HSE06 run on CuHf3V8O24 (P-1) finished: magnetisation = 0.00 T, lead of parallel spins over the best other order = -11.6 meV per magnetic atom
r²SCAN+rVV10 run on AgCdZnTe3 (C2/m) (remark: the magnetic order is undecided) finished: net moment = 0.02 μB per atom
RPBE run on trigonal Be2TaC2 (P-3m1), compare: mixture finished: volume in RPBE = 8.76 Å³ per atom, formation energy in RPBE = -0.292 eV per atom
HSE06, as a correction to r²SCAN+rVV10 run on LiCuAl2Se4 (P2221), (101) surface (remark: from the mean of two faces 0.9 eV apart; about 0.4 eV more on a face of like energy) finished: ionisation energy by HSE06 = 5.88 eV, electron affinity by HSE06 = 2.95 eV
r²SCAN+rVV10 run on Ba3Ag4 (R-3) finished: density = 6.35 g/cm³, energy above competing phases = 70 meV/atom, cohesive energy = 2.94 eV/atom, states at Fermi level = 0.64 per eV per atom
r2SCAN run on monoclinic NbErSr2O6(11-1) surface (C2/m) finished: surface energy = 1.17 J/m²
r2SCAN run on rhombohedral Al4YN5 (R3m) finished: volume = 11.5 Å³ per atom
r2SCAN run on trigonal HgBa2RaNa2As2S2 (P-3m1) finished: volume = 32.3 Å³ per atom
r2SCAN run on monoclinic Ti3SrO7 (P21/m) finished: energy of formation = -3.33 eV per atom
HSE06 run on orthorhombic ZnSr2O3 (Immm) finished: theoretical least direct gap = 2.47 eV
HSEsol run on Ba4SrH4(CN2)3 (R-3m) finished: theoretical band gap = 3.84 eV
HSE06 run on Ca3SnO (P63/mmc) finished: energy of formation = -1.66 eV per atom
a search for surface states (r²SCAN+rVV10) run on tetragonal BeCdSe2 (P41212) finished: theoretical reach of empty surface states into the gap = 0.00 eV, theoretical reach of filled surface states into the gap = 0.00 eV, theoretical part of the gap that surface states fill = 0.00 eV
r²SCAN+rVV10 run on orthorhombic Sn2LiTe3 (Immm) finished: shear modulus = 21 GPa, Young's modulus = 53 GPa
r2SCAN run on orthorhombic Nb2CdHgO7 (Ima2) finished: energy of formation = -2.19 eV per atom
r2SCAN run on Tl2Ir2O7 (Fd-3m), (211) surface finished: surface energy = 1.34 J/m²
r2SCAN run on tetragonal ThZn4Y2O4S5(201) surface (P-4m2) (remark: may be polar) finished: surface energy = 0.89 J/m²
r²SCAN+D4 run on triclinic U4V2O29Se4 (P-1) finished: net moment = 0.00 μB per atom
HISS run on tetragonal MgAs2O6 (P42/mnm) finished: theoretical band gap by HISS = 3.83 eV, theoretical excess of the least direct gap over the band gap by HISS = 0.00 eV
r2SCAN run on orthorhombic Sn3Ir (Cmce) finished: shear modulus = 57 GPa, Young's modulus = 144 GPa
HSE06+D3 run on monoclinic Bi2O8Se2 (C2/c) finished: volume = 14.4 Å³ per atom
r²SCAN+rVV10 run on trigonal CaC2 (calcium carbide) (P-3m1) finished: bulk modulus = 69 GPa [measured: CaC2 (CaC2-I, tetragonal, I4/mmm): bulk modulus = 62 GPa (powder, in situ high-pressure XRD)]
PBEsol run on Pa4Ge3 (I-43d) finished: density = 12.10 g/cm³, energy above competing phases = 139 meV/atom, states at Fermi level = 2.29 per eV per atom
r²SCAN+rVV10 run on tetragonal BePbAg2S4(112) surface (I-4) (remark: may be polar) finished: surface energy = 0.54 J/m²
r2SCAN run on cubic SnPdTh (F-43m) finished: energy of formation = -0.95 eV per atom
r2SCAN run on orthorhombic Cd7Pt3 (Imm2) finished: volume = 22.1 Å³ per atom
r2SCAN run on orthorhombic CrUC2 (Pnma) finished: volume = 11.7 Å³ per atom
r2SCAN run on monoclinic AgVMoO8Te (P21/c) finished: energy of formation = -1.69 eV per atom
r2SCAN run on monoclinic Ga3Sc3ZnO10 (P2/m) finished: shear modulus = 79 GPa, Young's modulus = 209 GPa
r2SCAN run on cubic V26Zr(211) surface (Im-3m) finished: surface energy = 2.61 J/m²
r2SCAN run on orthorhombic zinc tin nitride (Pna21) finished: energy of formation = -0.09 eV per atom
r2SCAN run on trigonal SnTi2B3 (P-3m1) finished: volume = 11.7 Å³ per atom